We ran r²SCAN on rhombohedral manganese(II) hexafluorotitanate (MnTiF6) [R-3, No. 148] and found that its polycrystalline shear modulus in the Voigt-Reuss-Hill approximation is 22.22 GPa, its isotropic Young's modulus in the Voigt–Reuss–Hill (VRH) scheme is 44.04 GPa, its elastic constant C11 is 38.89 GPa, its elastic constant C12 is -17.25 GPa, its elastic constant C13 is 14.72 GPa and its elastic constant C33 is 63.09 GPa.

When cubic LaYMn2Al6 [Fm-3m, No. 225] is calculated with mBEEF, the density of states N(E) averaged over approximately EF ± 0.2 eV is 0.324 states/eV per atom.

When rhombohedral La2PbTiO6 [R3, No. 146] is calculated with GGA-PBEsol, the strong-absorption edge at α = 10 × 10⁴ cm⁻¹ is 2.593 eV, the R(589 nm) is 22.22 %, the n at 589 nm is 2.783, the imaginary part of the refractive index at 589 nm is 0.000, the n at 193 nm is 2.120 and the imaginary part of the refractive index at 193 nm is 1.387.

We ran MACE-MPA-0 (machine-learned potential) on trigonal Fe9Al2Si [P-3m1, No. 164] and found that its mean atomic volume is 11.7 Å³ per atom.

When tetragonal Fe5B2Si [I4/mcm, No. 140] (P = 9 GPa) is calculated with r²SCAN, the density of states N(E) averaged over approximately EF ± 0.4 eV is 0.578 states/eV per atom, the spin polarization around the Fermi energy is -39.69 % and the maximum local spin moment is 2.409 μB.

When monoclinic In2Ti2O7 [C2/m, No. 12] (ε_biax = -1% in the (001) plane) is calculated with r²SCAN, the computed Eg (direct) is 3.792 eV.

When orthorhombic HfTiAu8Zn6 [Cmmm, No. 65] is calculated with r²SCAN, the density of states N(E) averaged over approximately EF ± 0.4 eV is 0.425 states/eV per atom.

We ran BEEF-vdW on CaZrSeO6 [P312] and found that its polycrystalline shear modulus in the Voigt-Reuss-Hill approximation is 44.46 GPa, its isotropic Young's modulus in the Voigt–Reuss–Hill (VRH) scheme is 115.1 GPa, its elastic constant C11 is 216.9 GPa, its elastic constant C12 is 110.5 GPa and its elastic constant C13 is 42.47 GPa.

When tetragonal HfIr5Al4 [P4/mmm, No. 123] is calculated with DFT-LDA, the density of states N(E) averaged over approximately EF ± 0.2 eV is 0.230 states/eV per atom.

We ran r²SCAN on rhombohedral CrRuIrGa [R3m, No. 160] (+2% uniaxial deformation along [1-100]) and found that its ⟨ε⊥⟩ is -0.487 %.

We ran GGA-PBEsol on Fe3Sn4 [C2/m] and found that its total magnetic moment per atom is 0.00 μB per atom.

We ran MS2 on Na2CrO4 [R-3] (-0.5% biaxial strain in the (0001) plane) and found that its computed Eg (direct) is 3.166 eV.

We ran GGA-PBEsol on tetragonal TaMnRh2 [P4/mmm, No. 123] and found that its transverse elastic wave velocity in the polycrystal is 2.547 km/s and its elastic-constant Debye temperature TD is 350.1 K.

We ran r²SCAN on monoclinic VCo3Pd2 [C2/m, No. 12] (in the unit cell of VCo3Ni2) (remark: doubtful) and found that its total magnetic moment per atom is 0.53 μB per atom.

When TiAlRu [Pmma] is calculated with HSE, the mean atomic volume is 15.0 Å³ per atom.

When tetragonal Fe6GaIn [P4/mmm, No. 123] is calculated with HSE12s (remark: doubtful: it relaxed to a cell whose proportions differ from the given one's by over 8%), the mean atomic volume is 14.4 Å³ per atom.

When tetragonal Ti4Pd4Cu4Ga2AlIn [I-42m, No. 121] (in the unit cell of Zr4Pd4Cu4Ga2AlIn) is calculated with r²SCAN, the density of states N(E) averaged over approximately EF ± 0.4 eV is 0.511 states/eV per atom.

When β-uranium(V,VI) oxide is calculated with HSE12s, the total magnetic moment per atom is 0.18 μB per atom.

We ran r2SCAN+D3(BJ) on stibnite antimony(III) sulfide [Pnma, No. 62] (+0.75% [001]/[010] shear strain) and found that its directionally averaged hole effective mass (harmonic mean) is 0.652 m0, its strain energy is 0.138 meV/atom and its shear stress τ is 0.243 GPa.

When monoclinic Ge2H12B2N2 [P2_1/c, No. 14] (P = 4 GPa) is calculated with LC-ωPBE, the computed Eg (direct) is 9.742 eV.

As measured, U2Ir2In (P4/mbm) has a = 7.596 Å (X-ray diffraction). We ran GGA-PBEsol on tetragonal U2Ir2In [P4/mbm, No. 127] and found that its ρ is 16.22 g cm⁻³, its nearest-neighbor distance averaged over all atoms is 2.779 Å, its cell length a is 7.599 Å, its c-axis lattice parameter is 3.457 Å and its ⟨dNN⟩ (Ir site, 9-fold coordination) is 2.871 Å.

When monoclinic Fe4B3 [C2/c, No. 15] (+1.5% [001]/[010] shear strain) is calculated with DFT-LDA, the density of states N(E) averaged over approximately EF ± 0.4 eV is 0.636 states/eV per atom, the spin polarization around the Fermi energy is -32.98 % and the maximum local spin moment is 1.869 μB.

We ran HSE on monoclinic CrInTe4 [P2/m, No. 10] (in the unit cell of CrAuTe4) and found that its density of states N(E) averaged over approximately EF ± 0.4 eV is 0.438 states/eV per atom and its maximum local spin moment is 3.263 μB.

When hexagonal Mo3VS8 [P6_3/mmc, No. 194] is calculated with r2SCAN+SOC (remark: doubtful: it includes the strain energy of another functional's geometry), the enthalpy of formation is -0.99 eV atom⁻¹.